Computed values

KLiBeF4 (P6_3, no. 173) was studied in DFT-r2SCAN (remark: signs depend on the cell's orientation), where its piezoelectric strain coefficient d14 equals 1.5 pC/N, its piezoelectric strain coefficient d15 equals 3.1 pC/N, its piezoelectric strain coefficient d31 equals 1.7 pC/N and its piezoelectric strain coefficient d33 equals -3.5 pC/N.
TlSb4F13 (I-4, no. 82) was studied in DFT-r2SCAN, where its stiffness coefficient c11 equals 32.2 GPa, its stiffness coefficient c12 equals 12.5 GPa, its stiffness coefficient c13 equals 16.9 GPa, its stiffness coefficient c33 equals 50.9 GPa, its stiffness coefficient c44 equals 10.0 GPa and its stiffness coefficient c66 equals 7.8 GPa.
Within r2SCAN with spin–orbit coupling, holes in RbAuBr4 (P21/c) (remark: The undoped crystal's own electrons and holes change the coefficient by 10 μV/K or more up to 10¹⁸ per cm³ at 900 K, and the second set's often at heavier doping and lower temperature too. Those values hang on the gap, and on giving electrons and holes the same relaxation time. r2SCAN usually makes a gap too narrow. HSE06 gives these bands a gap of 2.38 eV; The holes are so heavy that they may hop rather than move in bands, which the calculation assumes) is found to have a peak τ-scaled power factor σS²/τ at 300 K of 11 ×10¹⁰ W/(m K² s), a peak τ-scaled power factor σS²/τ at 600 K of 15 ×10¹⁰ W/(m K² s) and a peak τ-scaled power factor σS²/τ at 900 K of 15 ×10¹⁰ W/(m K² s).
CB electrons in SrYCuTeS2 (Cmcm, no. 63) was studied in r2SCAN with spin–orbit coupling (remark: The undoped crystal's own electrons and holes change the coefficient by 10 μV/K or more up to 10¹⁸ per cm³ at 900 K, and the second set's often at heavier doping and lower temperature too. Those values hang on the gap, and on giving electrons and holes the same relaxation time. r2SCAN usually makes a gap too narrow. HSE06 gives these bands a gap of 1.42 eV), where its 900 K Seebeck coefficient when doped to 1e+18 carriers per cubic centimeter equals -485 μV/K, its 900 K Seebeck coefficient when doped to 1e+19 carriers per cubic centimeter equals -425 μV/K, its 900 K Seebeck coefficient when doped to 1e+20 carriers per cubic centimeter equals -234 μV/K and its 900 K Seebeck coefficient when doped to 1e+21 carriers per cubic centimeter equals -77 μV/K.
Within r2SCAN+rVV10, wurtzite indium antimonide is found to have an αV/3 at 100 K of 2.7 10⁻⁶/K, an αV/3 at 200 K of 4.6 10⁻⁶/K, an αV/3 at 300 K of 5.0 10⁻⁶/K, an αV/3 at 400 K of 5.2 10⁻⁶/K, an αV/3 at 500 K of 5.3 10⁻⁶/K and an αV/3 at 700 K of 5.3 10⁻⁶/K. As measured, InSb (F-43m) has a linear thermal expansion coefficient of 5.04 10⁻⁶/K (300 K, handbook value).
manganese orthosilicate olivine (evaluated at temperature T = 300 K) was studied in r2SCAN+U, where its phonon frequency below which 50% of the heat is carried for a grain size of 100 nm equals 81 cm^-1 and its phonon frequency below which 90% of the heat is carried for a grain size of 100 nm equals 243 cm^-1.
Ba3SrSi2 (Pmc21) (at 300 K) was studied in DFT-r2SCAN, where its phonon thermal conductivity along the a axis equals 0.93 W/m·K, its phonon thermal conductivity along b equals 0.81 W/m·K and its phonon thermal conductivity parallel to c equals 0.92 W/m·K.
NbOCl3 (P-421m) was studied in DFT-r2SCAN, where its powder SHG coefficient equals 0.22 pm/V, its largest second-harmonic generation d coefficient for all-parallel polarisations equals 0.30 pm/V and its Miller's rule coefficient Δ equals 0.009 pm/V.
Ca4CeN4 (C2/m, no. 12) (evaluated at temperature T = 600 K) was studied in DFT-r2SCAN, where its phonon frequency below which 50% of the heat is carried for a grain size of 100 nm equals 79 cm^-1 and its phonon frequency below which 90% of the heat is carried for a grain size of 100 nm equals 251 cm^-1.
Within r2SCAN+rVV10, CrVS4 (P-6m2, no. 187) (evaluated at temperature T = 600 K) is found to have a cutoff frequency for 50% of the phonon heat transport of 105 cm^-1 and a cutoff frequency for 90% of the phonon heat transport of 197 cm^-1.
ZrPdGe (Pnma, no. 62) was studied in DFT-r2SCAN, where its vibrational free energy F_vib at T = 50 K equals 30 meV per atom, its vibrational free energy F_vib at T = 100 K equals 27 meV per atom, its vibrational free energy F_vib at T = 200 K equals 9 meV per atom, its vibrational free energy F_vib at T = 298 K equals -20 meV per atom, its vibrational free energy F_vib at T = 600 K equals -152 meV per atom and its vibrational free energy F_vib at T = 1000 K equals -387 meV per atom.
Within r2SCAN with spin–orbit coupling, valence-band holes in MgAuO2 (Cmmm, no. 65) (remark: The undoped crystal's own electrons and holes change the coefficient by 10 μV/K or more up to 10²⁰ per cm³ at 300 K, up to 10²⁰ at 600 K and up to 10²¹ at 900 K, and the second set's often at heavier doping and lower temperature too. Those values, of which some even have their sign reversed, hang on the overlap, and on giving electrons and holes the same relaxation time. r2SCAN can close a real gap. HSE06 gives these bands a gap of 0.37 eV) is found to have a 600 K Seebeck coefficient when doped to 1e+18 carriers per cubic centimeter of 1 μV/K, a 600 K Seebeck coefficient when doped to 1e+19 carriers per cubic centimeter of 2 μV/K, a 600 K Seebeck coefficient when doped to 1e+20 carriers per cubic centimeter of 9 μV/K and a 600 K Seebeck coefficient when doped to 1e+21 carriers per cubic centimeter of 48 μV/K.
La4N2Te2Se (C2/m, no. 12) was studied in r2SCAN with spin–orbit coupling (remark: The undoped crystal's own electrons and holes change the coefficient by 10 μV/K or more up to 10¹⁸ per cm³ at 900 K, and the second set's often at heavier doping and lower temperature too. Those values hang on the gap, and on giving electrons and holes the same relaxation time. r2SCAN usually makes a gap too narrow. HSE06 gives these bands a gap of 1.21 eV), where its intrinsic thermopower along the most conductive direction at 600 K equals -690 μV/K, its intrinsic thermopower along the most conductive direction at 900 K equals -440 μV/K, its Seebeck coefficient S of the undoped material at 600 K along the axis of second-highest conductivity equals 837 μV/K, its Seebeck coefficient S of the undoped material at 900 K along the axis of second-highest conductivity equals 604 μV/K, its S (undoped, third-best conducting axis, 600 K) equals 430 μV/K and its S (undoped, third-best conducting axis, 900 K) equals 350 μV/K.
CaFeAsF (P4/nmm) (at 600 K) was studied in DFT-r2SCAN, where its phonon thermal conductivity (κph) equals 3.3 W/m·K, its phonon thermal conductivity of the isotopically pure crystal equals 3.3 W/m·K, its lattice thermal conductivity of a polycrystal with 100 nm grains equals 2.6 W/m·K, its lattice heat diffusivity equals 1.3 mm²/s, its volumetric heat capacity at constant volume equals 2.46 MJ/(m³ K) and its anharmonic phonon linewidth as a percentage of phonon frequency (weighted by heat capacity) equals 2.8.
Ag2Cu2TeO6 (C2/m) (at 300 K) was studied in DFT-r2SCAN, where its phonon thermal conductivity (κph) equals 5.7 W/m·K, its phonon thermal conductivity of the isotopically pure crystal equals 5.8 W/m·K, its lattice thermal conductivity of a polycrystal with 100 nm grains equals 4.2 W/m·K, its lattice heat diffusivity equals 2.4 mm²/s, its volumetric heat capacity at constant volume equals 2.40 MJ/(m³ K) and its anharmonic phonon linewidth as a percentage of phonon frequency (weighted by heat capacity) equals 3.3.
Within DFT-r2SCAN, ScCoAl5 (P4/mmm, no. 123) (remark: without LO-TO splitting) is found to have a highest optical phonon frequency at Γ of 393 cm^-1.
AgCuHgSnTe4 (I-4) (at 300 K) was studied in r2SCAN+rVV10, where its phonon frequency below which 50% of the heat is carried for a grain size of 100 nm equals 25 cm^-1 and its phonon frequency below which 90% of the heat is carried for a grain size of 100 nm equals 71 cm^-1.
LiFe2F6 (P4_2nm, no. 102) was studied in r2SCAN+U and HSE06, where its ωLO,max equals 598 cm^-1.
Al2O3 (Pbca) (at 300 K) was studied in DFT-r2SCAN, where its median heat-carrier MFP equals 46 nm, its median speed of heat-carrying phonons equals 6.1 km s⁻¹ and its median lifetime of heat-carrying phonons equals 6.0 ps.
Within HSE06 with spin–orbit coupling, CB electrons in copper germanium sulfide (Imm2, no. 44) is found to have a 900 K Seebeck coefficient when doped to 1e+18 carriers per cubic centimeter of -238 μV/K, a 900 K Seebeck coefficient when doped to 1e+19 carriers per cubic centimeter of -394 μV/K, a 900 K Seebeck coefficient when doped to 1e+20 carriers per cubic centimeter of -239 μV/K and a 900 K Seebeck coefficient when doped to 1e+21 carriers per cubic centimeter of -84 μV/K.
Within HSE06 with spin–orbit coupling, valence-band holes in olivine-type Mg2SnS4 is found to have a 300 K Seebeck coefficient when doped to 1e+18 carriers per cubic centimeter of 608 μV/K, a 300 K Seebeck coefficient when doped to 1e+19 carriers per cubic centimeter of 412 μV/K, a 300 K Seebeck coefficient when doped to 1e+20 carriers per cubic centimeter of 236 μV/K and a 300 K Seebeck coefficient when doped to 1e+21 carriers per cubic centimeter of 89 μV/K.
Valence-band holes in half-Heusler HoPtSb was studied in r2SCAN with spin–orbit coupling (remark: The undoped crystal's own electrons and holes change the coefficient by 10 μV/K or more up to 10¹⁹ per cm³ at 600 K and up to 10¹⁹ at 900 K, and the second set's often at heavier doping and lower temperature too. Those values hang on the gap, and on giving electrons and holes the same relaxation time. In the DFT code and without spin-orbit coupling, HSE06 gives these bands a gap of 0.74 eV), where its 300 K Seebeck coefficient when doped to 1e+18 carriers per cubic centimeter equals 342 μV/K, its 300 K Seebeck coefficient when doped to 1e+19 carriers per cubic centimeter equals 169 μV/K and its 300 K Seebeck coefficient when doped to 1e+20 carriers per cubic centimeter equals 56 μV/K.
1T-Ta2CS2 (P-3m1) was studied in PBEsol with spin–orbit coupling, where its λep equals 0.49, its proportion of the total e-ph coupling strength λ carried by the three lowest-lying branches equals 59 %, its superconducting transition temperature equals 1.3 K, its superconducting Tc from anisotropic theory equals 1.4 K, its Tc (McMillan) equals 1.5 K and its Tc^AD equals 1.6 K.
Within PBEsol+U, MgRhF6 (R-3) is found to have a wavenumber ν̃ of the most intense IR line of 581 cm^-1, an infrared intensity IIR of the strongest IR-active phonon of 1036 km/mol, a total intensity of the IR-active modes of 2534 km/mol and an ωLO,max of 670 cm^-1.